DFT results

When Ga2AlB2As5 (space group R3m) is calculated with HSEsol, the calculated band gap is 0.90 eV.

We ran DFT-r2SCAN on the (100) face of Ti2ZnSn (space group I4/mmm) (8.0 Å thin film) and found that its calculated band gap is 0.00 eV.

When CuAgHgSnTe4 (space group C2) is calculated with DFT-r2SCAN, the calculated band gap is 0.00 eV.

When Cs2SnCl4I2 (space group I4/mmm) is calculated with DFT-HSE06, the calculated band gap is 2.60 eV.

When the (0001) surface of NbMo6 (space group R-3m) (6.4 Å film) is calculated with DFT-PBEsol, the calculated band gap is 0.00 eV.

We ran DFT-HSE06 on the (110) face of Ta3MnRu2 (space group P4/mmm) (8.6 Å thin film) and found that its calculated band gap is 0.00 eV.

We ran DFT-r2SCAN on SrPd2AsP3 (space group Imm2) and found that its calculated band gap is 0.00 eV.

We ran DFT-r2SCAN on the (111) face of Ti3Sb (space group Pm-3m) (11.8 Å thin film) and found that its calculated band gap is 0.00 eV. Experiment gives bulk Ti3Sb (Pm-3n) a band gap of 0 eV (a metal, no gap).

When NaAlSi (space group P4/nmm) is calculated with DFT-PBEsol, the calculated band gap is 0.00 eV. In experiments on it, the band gap is 0 eV (a metal, no gap).

We ran DFT-PBEsol on the (100) face of Si2CGe (space group Fmm2) (3.5 Å thin film) (remark: doubtful: the gap is so narrow that the bands may be crossed or inverted) and found that its calculated band gap is 0.09 eV.

We ran DFT-PBEsol on the (0001) face of Li3As (lithium arsenide) (space group P6_3/mmc) (3.9 Å thin film) and found that its calculated band gap is 1.03 eV.

When the (001) face of Hf2RuAu6 (space group C2/m) (18.5 Å thin film) is calculated with DFT-r2SCAN, the calculated band gap is 0.00 eV.

When the (001) face of ordered KTe0.5Se1.5 (space group P2_1/c) (6.3 Å thin film) is calculated with DFT-r2SCAN, the calculated band gap is 2.29 eV.

We ran TASK on the (100) face of PuPd2Si2 (space group I4/mmm) (4.0 Å thin film) (remark: not the ground state) and found that its calculated band gap is 0.00 eV.

When the (100) surface of PtCu2Al (space group I-4m2) (3.7 Å film) is calculated with DFT-PBEsol, the calculated band gap is 0.00 eV.

When Cs2LiAgCl4 (space group P4mm) is calculated with DFT-PBEsol, the calculated band gap is 2.53 eV.